Computed values

K2 Ni1 Se2 (space group Immm) by HSE06 hybrid DFT -> computed minimum direct band gap 2.67 eV
Na1 O8 V1 W2 (space group P2) by r2SCAN+U -> computed minimum direct band gap 1.59 eV
Pb1 Sb2 Te4 (space group R-3m) by HSE06 hybrid DFT -> computed minimum direct band gap 0.41 eV
C6P2O5 (space group C2) by r2SCAN+rVV10 -> computed minimum direct band gap 0.15 eV
Lu1 O8 V2 Y1 (space group I-4m2) by HSE06 hybrid DFT -> computed minimum direct band gap 4.49 eV
SbTeI (space group C2/m) by HSE06 hybrid DFT -> computed minimum direct band gap 1.54 eV
Bi1 Cs2 La1 S4 (space group R-3m) by HSE06 hybrid DFT -> computed minimum direct band gap 2.40 eV
RbTiF4 (space group P4/mbm) by r2SCAN+U -> computed minimum direct band gap 2.21 eV
Li2SrSnTe4 (space group I-42m) by HSE06 hybrid DFT -> computed minimum direct band gap 1.15 eV
LiSrAgTe2 (space group P2/m) by r2SCAN+rVV10 -> computed minimum direct band gap 2.04 eV
C1 Ca1 N2 (space group R-3m) by HSE06 hybrid DFT -> computed minimum direct band gap 5.64 eV
VO(PO4) (space group P4/n) by HSE06 hybrid DFT -> computed minimum direct band gap 3.72 eV
Cd1 O8 V4 Zn1 (space group I-4) by HSE06 hybrid DFT -> computed minimum direct band gap 2.97 eV, crystal density 5.40 g/cc
As1 Be1 O6 V1 (space group Cc) by HSE06 hybrid DFT -> computed minimum direct band gap 4.66 eV
LaYO3 (space group R-3) by HSE06 hybrid DFT -> computed minimum direct band gap 5.88 eV
Bi4 Ge1 Te7 (space group P-3m1) by HSE06 hybrid DFT -> computed minimum direct band gap 0.75 eV [measured: band gap 0.22 eV (0 K, intrinsic conductivity against temperature)]